First-principles data

a MoTa(010) slab in Cmmm (thickness t = 14.0 Å) was studied in GGA-PBE, where its average nearest-neighbour interatomic distance equals 2.748 Å, its separation of the film's two opposite outermost atomic planes equals 11.64 Å and its closest atom–atom distance equals 2.712 Å. Within GGA-PBEsol, a slab model of the (111) surface of tungsten (roughly 7 Å in thickness, outermost W sites occupied by Ag) is found to have an average nearest-neighbour interatomic distance of 2.615 Å, a thickness excluding van der Waals radii of 6.469 Å and a substituent–host nearest-neighbor distance in the film of 2.769 Å. ordered Pt$_3$Si$_{0.5}$Ge$_{1.5}$ in C2/m was studied in MACE-MPA-0 (machine-learned potential), where its shear modulus (VRH average) equals 53.91 GPa, its Young's modulus E in the Hill approximation equals 147.2 GPa, its highest zone-center phonon frequency of the computed cell equals 254.2 cm⁻¹, its ΔE$_{mix}$ vs. Cmcm Pt$_3$Ge$_2$ and Cmcm Pt$_3$Si$_2$ equals 7.385 meV/atom, its Poisson's ratio (Hill) equals 0.365 and its polycrystalline P-wave velocity equals 4.162 km s⁻¹. Within HSE06, a titanium(IV) sulfide(110) slab in I-42d (thickness t = 7.6 Å) (remark: doubtful: the cells may differ in a second way, such as a distortion that only some of them made, so their differences needn't come from the stated change) is found to have a calculated direct band gap of 1.861 eV. Within r²SCAN, Hf3Sb2S3 in P-62m (remark: doubtful: it includes the strain energy of another functional's geometry) is found to have an E$_f$ of -1.09 eV atom⁻¹. Within GGA-PBE, Rb6PAs in P-6m2 is found to have an E$_f$ of -0.21 eV atom⁻¹. Within vdW-DF, a zirconium dioxide(100) slab in P4$_2$/nmc (thickness t = 3.6 Å) is found to have an E$_{vac}$ − E$_{CBM}$ of 2.88 eV. As measured, ZrO2 (phase not stated) has an electron affinity of 2.4 eV. Ni$_4$Pt$_3$Fe$_5$ in Pm was studied in GGA-PBEsol, where its total magnetic moment per atom equals 1.42 Bohr magnetons per atom. an ε-titanium dihydride(101) slab in I4/mmm (thickness t = 10.1 Å) was studied in GGA-PBE, where its DOS near E$_F$ (about ±0.2 eV) equals 0.517 states/eV per atom. A neutral Nb-on-W antisite defect (NbW) (next to 3 S and 3 Se) in W$_2$Nb$_2$S$_5$Se$_3$ in P3m1 (simulation box of 48 atoms) was studied in LDA (remark: doubtful), where its DOS near E$_F$ (about ±0.4 eV) equals 0.449 states/eV per atom. Within r²SCAN, a neutral Al-site vacancy (VAl) in LAO in I4/mcm (simulation box of 40 atoms) is found to have a mean outward displacement of first-shell atoms from the defect site of 0.118 Å and a max. displacement of host atoms of 0.165 Å. Within r²SCAN, an AgCo(11-20) slab in P-6m2 (thickness t = 9.3 Å) is found to have a DOS near E$_F$ (about ±0.2 eV) of 0.609 states/eV per atom and a largest local magnetic moment (spin contribution) of 1.999 Bohr magnetons. Within GGA-PBE, In3Al2GaAs3Sb3 in Cm is found to have an E$_f$ of -0.16 eV atom⁻¹. Within MACE-MPA-0 (machine-learned potential), Ga$_2$InAlO$_6$ in P-3m1 (remark: doubtful: the cell and its end members may not have kept one structure) is found to have a ΔE$_{mix}$ vs. P63/mmc InGaO$_3$ and P63/mmc AlGaO$_3$ of 32.97 meV/atom. Se substituting for P (site 2 of 4) in In3GaP4 in R3m (25% Se) was studied in WC, where its calculated energy gap between occupied and unoccupied states equals 0.000 eV. MoWS$_2$Se$_2$ in Pm was studied in PET-MAD-S 1.6+D3(BJ) (machine-learned potential), where its shear modulus (VRH average) equals 35.42 GPa, its Young's modulus E in the Hill approximation equals 86.54 GPa and its Poisson's ratio (Hill) equals 0.222. Ga$_3$SbAs$_2$ in P3m1 was studied in HSE06, where its calculated energy gap between occupied and unoccupied states equals 0.118 eV. Within LDA, a 2D sheet of lead monoxide in Pmn2$_1$ (2 ML) is found to have a hole eff. mass (directional harmonic avg.) of 2.418 mₑ. Within GGA-PBEsol, a neutral Sn-site vacancy (VSn) (site 2 of 2) in Sn$_2$Si$_7$C in P1 (30-atom cell, chemical potentials of the pure elements) is found to have a formation enthalpy of 1.10 eV. Within PW91, a BiGaCu$_2$(11-20) slab in P-6m2 (thickness t = 8.1 Å) is found to have a WF of 4.48 eV. Within PBEsol+D3(BJ), an AlGaAsSb(11-20) slab in R3m (thickness t = 12.6 Å) (remark: doubtful: it includes the strain energy of another functional's geometry) is found to have an E$_{surf}$ of 0.83 J/m2. Within GGA-PBEsol, SnGeSi$_4$ in Cm is found to have a DOS near E$_F$ (about ±0.4 eV) of 0.051 states/eV per atom. CaCd2As2 in P-3m1 was studied in MS2, where its calculated bandgap equals 0.45 eV. Within vdW-DF-cx, a Ta dopant on a Nb site (TaNb) in NbLuSe$_4$ in P-6m2 (-1% biaxial strain in the (0001) plane, 1/4 doping) (remark: doubtful: it includes the strain energy of another functional's geometry) is found to have an energy of substitution of 0.15 eV. Within HSE06, an AgYTe$_2$(100) slab in P-42$_1$m (thickness t = 17.3 Å) is found to have a VBM depth below vacuum of 5.68 eV. Within PBE+D3(BJ), a neutral Se-site vacancy (VSe) (site 2 of 6) in SnGeSSe$_3$ in Pm (24-atom cell, chemical potentials of the pure elements) is found to have a formation enthalpy of 1.30 eV. A sheet of NbWS4 in Cm (1 layer) was studied in PBE+D3(BJ), where its E$_f$ equals -0.96 eV atom⁻¹. KRb₂AsCl₅F in I4mm was studied in SevenNet-l3i5+D3(BJ) (machine-learned potential) (remark: doubtful: the cell and its end members may not have kept one structure), where its ΔE$_{mix}$ vs. Fm-3m Rb$_2$KAsF$_6$ and Fm-3m Rb$_2$KAsCl$_6$ equals -1.936 meV/atom. Within PBE+D3(BJ), WTe2 in Pmn21 is found to have an a of 3.483 Å, a cell parameter along the b axis of 6.264 Å, a unit cell dimension c of 13.48 Å, a density of 9.914 g/cm^3, an average nearest-neighbour interatomic distance of 2.740 Å and a mean interlayer d-spacing of 6.741 Å. Experiment gives it a = 6.282, b = 3.496 Å (orthorhombic Td, (literature setting, quoted experimental lattice constant, on the paper's own axes) and a density of 9.49 g/cm³ (orthorhombic). Rh3Si2 in P-3m1 was studied in PET-OMat-S (machine-learned potential), where its E$_f$ equals -0.81 eV atom⁻¹. ZrTiGe2 in P-6m2 was studied in GGA-PBE, where its a equals 3.962 Å, its unit cell dimension c equals 5.610 Å, its density equals 6.193 g/cm^3, its average nearest-neighbour interatomic distance equals 2.652 Å and its closest atom–atom distance equals 2.620 Å. Within GGA-PBEsol, a 2D sheet of Bi$_4$Sb$_2$Te$_6$S$_3$ is found to have an E$_{vac}$ − E$_{CBM}$ of 4.62 eV.